First-principles data

PBE+D3(BJ) gives TlGaSeTe [P-6m2] a V/N of 30 A^3/atom. GGA-PBEsol gives Sc2Ga2AlN5 [R3m] a formation energy of -1.1 eV atom⁻¹. GGA-PBE predicts that Na2SeO [P31m] has a V/N of 20 A^3/atom. GGA-PBEsol gives silver copper chloride (Ag3Cu2Cl5) [C2/m] (-3% biaxial strain in the (010) plane, other dimensions held) a strain energy per atom of 7.519 meV/atom. AM05 predicts that rutile MnF2 [P42/mnm] (remark: not the ground state) has a V/N of 13 A^3/atom. As measured, it has a volume of 13.10 Å³/atom (diffraction). WC predicts that niobium vanadium carbide (NbVC2) [R-3m] has a formation energy of -0.6 eV atom⁻¹. r²SCAN gives magnesium cadmium zinc telluride (Mg3CdZn2Te6) [P3m1] a mass density of 4.639 g cm⁻³, a mean nearest-neighbour distance of 2.728 angstrom, a lattice parameter along the a axis of 4.492 angstrom, a c-axis length of 22.15 angstrom and an average nearest-neighbor distance at the 4-coordinate Te site of 2.758 angstrom. GW (G0W0 from PBE) gives silver yttrium indium telluride (Ag2YInTe4) [I-4] a theoretical lowest direct band-gap energy E_dir of 1.799 eV. PBEsol+D3(BJ) gives In3NPAs [Imm2] (remark: without LO-TO splitting) a highest-frequency Γ mode without LO–TO splitting of 416 cm-1. GGA-PBE gives barium zirconium tin oxide (Ba3ZrSn2O9) [P4/mmm] (+2.4% biaxial strain in the (001) plane, other dimensions held) a mean nearest-neighbour distance of 2.291 angstrom, a minimum distance from Ba to its nearest neighbors of 2.976 angstrom and a largest Ba–ligand distance in the first coordination shell of 3.044 angstrom. PET-OMat-S (machine-learned potential) predicts that barium lead niobium sulfide (Ba3Pb3Nb4S16) [C2/m] has a V/N of 30 A^3/atom. MACE-MPA-0 (machine-learned potential) gives tantalum vanadium hydride (TaVH) [Cm] a V/N of 11 A^3/atom. LDA predicts that lead beryllium germanide (PbBe2Ge2) [P4/nmm] has a mass density of 7.559 g cm⁻³, a mean nearest-neighbour distance of 2.507 angstrom, a lattice parameter along the a axis of 4.047 angstrom, a c-axis length of 9.937 angstrom and an average nearest-neighbor distance at the 16-coordinate Pb site of 3.146 angstrom. GGA-PBE gives Li2MgSi2O6 [R-3] (at 12 GPa) a V/N of 8 A^3/atom. GGA-PBEsol predicts that Cu3Ag3Sn2 intermetallic [Pmm2] (-1% biaxial strain in the (001) plane) has a lattice parameter along the a axis of 4.430 angstrom, a unit-cell edge length b of 5.751 angstrom, a c-axis length of 5.037 angstrom, a mass density of 9.727 g cm⁻³, a mean nearest-neighbour distance of 2.738 angstrom and a minimum distance from Ag to its nearest neighbors of 2.737 angstrom. GGA-PBEsol gives indium nitride (InN) (+3% biaxial strain in the (0001) plane, other dimensions held) a mean nearest-neighbour distance of 2.198 angstrom, a minimum distance from N to its nearest neighbors of 2.198 angstrom and a largest N–ligand distance in the first coordination shell of 2.205 angstrom.